| crystal | symmetry | case | experiment | functional | volume [Å^3/atom] |
|---|---|---|---|---|---|
| tetragonal barium titanate | - | ε_[100] = -1%, uniaxial | unstrained BaTiO3 (P4mm): volume 12.86 Å³/atom (diffraction) | SevenNet-l3i5 (machine-learned potential) | 13.4 |
| zirconium titanate | I4₁/amd, No. 141 | under biaxial strain of +1% in the (100) plane | - | MACE-MPA-0+D3(BJ) (machine-learned potential) | 12.7 |